Computed values

1. tetragonal Ni3GeTe4 [I-42m]: PET-OMat-S (machine-learned potential) ΔH_f -0.10 eV per atom
2. rhombohedral PN9 [R-3]: rev-vdW-DF2 hole effective mass (harmonic mean over directions) 4.011 m_e
3. orthorhombic Cl [Cmce]: r²SCAN+D3(BJ) unit cell dimension a 6.298 Å, unit-cell parameter b 4.066 Å, length of lattice vector c 8.172 Å, D_calc 2.250 g cm⁻³, average nearest-neighbor distance 2.000 Å; vs experimental value: a = 6.145, b = 4.395, c = 8.154 Å (22 K, diffraction, on the paper's own axes), density 2030 kg/m³ (orthorhombic)
4. hexagonal CdK2 [P6/mmm]: MACE-MPA-0 (machine-learned potential) frequency of the lowest Γ-point optical mode (negative values denote imaginary frequencies) -41.78 cm⁻¹
5. triclinic C6H9N5Pd [P-1], at a pressure of 8 GPa: r²SCAN+rVV10 calculated band gap E_g 2.88 eV
6. cubic RhFe4Cr [F-43m]: DFT (LDA) (remark: doubtful) v_L (polycrystal) 6.783 km s⁻¹, shear sound speed (polycrystalline) 3.856 km s⁻¹, Θ_D (elastic) 574.3 K
7. monoclinic Mn2Ti7 [C2/m], under biaxial strain of +1.6% in the (001) plane: OFR2 electronic DOS in a window of about ±0.2 eV centered on the Fermi energy 0.976 states/eV per atom, E(ε) − E(0) 6.167 meV/atom, mean in-plane stress σ_∥ (positive = tensile) 4.100 GPa
8. rhombohedral AlLaS3 [R-3c], +3% strain along [1-100], no Poisson relaxation: optB88-vdW (remark: doubtful: the cells may differ in a second way, such as a distortion that only some of them made, so their differences needn't come from the stated change) calculated smallest direct gap 1.347 eV
9. tetragonal Al2PtRh2IrMn2 [P-4m2]: DFT-PBEsol magnetic moment 1.11 μB per atom
10. hexagonal SnSe2 [P6_3/mmc]: r²SCAN+rVV10 electronic DOS in a window of about ±0.2 eV centered on the Fermi energy 0.370 states/eV per atom
11. ScRu2P2 [I4/mmm]: PET-MAD-S 1.6 (machine-learned potential) bulk modulus 164 GPa
12. cubic RhHfLiGe [F-43m]: DFT-r2SCAN V/N 14.9 Å3/atom
13. monoclinic Fe2BaAs4O14 [C2/c], lattice parameters set to BaFe2P4O14 values: DFT-r2SCAN magnetic moment 0.48 μB per atom
14. orthorhombic WRuO5 [Amm2], under biaxial strain of +0.75% in the (100) plane: DFT-PBEsol electronic DOS in a window of about ±0.2 eV centered on the Fermi energy 0.241 states/eV per atom, E(ε) − E(0) 1.972 meV/atom, mean in-plane stress σ_∥ (positive = tensile) 3.755 GPa
15. rhombohedral GeSi8C [R3m]: DFT-r2SCAN V/N 18.4 Å3/atom
16. trigonal IrRuMoO6 [P-3m1], ordered P-3m1 structure with 33% unlike-atom pairs: PBEsol+DMFT (remark: not the ground state) maximum long-time d-shell magnetic moment in the paramagnetic phase 1.819 Bohr magnetons, maximum instantaneous local moment of a d shell 2.164 Bohr magnetons
17. MAX-phase GaTa2C, under biaxial strain of +2% in the (0001) plane: GAM electronic DOS in a window of about ±0.2 eV centered on the Fermi energy 0.360 states/eV per atom, E(ε) − E(0) 12.37 meV/atom, mean in-plane stress σ_∥ (positive = tensile) 6.909 GPa
18. orthorhombic Ag2SrGeS4 [Pmn2_1], under biaxial strain of +3% in the (100) plane: DFT-r2SCAN average electron effective mass 0.23 m_e
19. trigonal ZnCd3S3Te [P3m1]: DFT-r2SCAN unit cell dimension a 4.178 Å, length of lattice vector c 13.84 Å, D_calc 4.972 g cm⁻³, average nearest-neighbor distance 2.509 Å, shortest bond length from Te to its first coordination sphere 2.749 Å, longest Te–X distance (X = first-shell neighbor) 2.815 Å
20. elpasolite CrKCs2F6: MACE-MPA-0 (machine-learned potential) bulk modulus 26 GPa
21. Ta2Se5 [Pmmn], -3% biaxial strain in the (001) plane, other dimensions held: rev-vdW-DF2 calculated smallest direct gap 0.471 eV
22. monoclinic Zn2Pd4Sc3 [C2/m]: DFT-HSE06 ΔH_f -0.90 eV per atom
23. orthorhombic B6NAs5 [Pmm2]: PET-OMat-S (machine-learned potential) V/N 12.5 Å3/atom
24. CuPN2 [I-42d]: DFT-HSE06 calculated band gap E_g 3.35 eV
25. trigonal TiCuInCl6 [P312], under biaxial strain of +1.5% in the (0001) plane: DFT-HSE06 V/N 27.8 Å3/atom
26. SrTaNO2 [Pmc21], +2% uniaxial strain along [010], other dimensions held: DFT-r2SCAN E_onset (α = 10 μm⁻¹) 3.196 eV, optical reflectivity at a wavelength of 589 nm 21.64 %, refractive index n (λ = 589 nm) 2.727, extinction coefficient at 589 nm 0.170, refractive index n (λ = 193 nm) 1.880, extinction coefficient at 193 nm 1.302
27. Cd4SnS2Se3 [R-3m]: DFT-r2SCAN V/N 22.7 Å3/atom
28. orthorhombic Sn2ZnIn2Mg [Ibam]: PET-OMat-S (machine-learned potential) V/N 25.8 Å3/atom
29. monoclinic AlGaMgS3Se [Cc]: r²SCAN0 (remark: doubtful: it includes the strain energy of another functional's geometry) total energy with respect to the P1-ordered phase 41.95 meV/atom
30. tetragonal Hf3Sr4O10 [I4/mmm]: mBJ calculated smallest direct gap 5.523 eV
31. trigonal GaCoKF6 [P312]: BEEF-vdW V/N 16.1 Å3/atom
32. tetragonal Ni2ScB2C [I4/mmm]: PBEsol+DMFT maximum long-time d-shell magnetic moment in the paramagnetic phase 0.061 Bohr magnetons, maximum instantaneous local moment of a d shell 1.040 Bohr magnetons, ratio of the quasiparticle effective mass to the band mass 1.141